Simulation summary

stannite-type SnHgCu₂Se₄ by B3LYP -> calculated direct gap Eg,dir 0.561 eV [lab value: band gap 0.17 eV (tetragonal)]
MgHg2ZnS4 in P3m1 by DFT (PBEsol) -> lattice constant a 4.025 Å, cell parameter along the c axis 26.39 Å, density ρ 5.554 g/cm³, average nearest-neighbor distance ⟨dNN⟩ 2.438 Å
ordered CuCl₀.₅I₀.₅ in P3m1, No. 156 by DFT (PBEsol) -> lattice constant a 3.993 Å, cell parameter along the c axis 6.513 Å, density ρ 5.343 g/cm³, average nearest-neighbor distance ⟨dNN⟩ 2.369 Å
V₂O₅ in I4/mmm, No. 139, at 16 GPa by DFT (PBE) -> V/N 13.8 Å³/atom [lab value: V2O5 (Pmmn) at ambient pressure: volume 12.65 Å³/atom (diffraction)]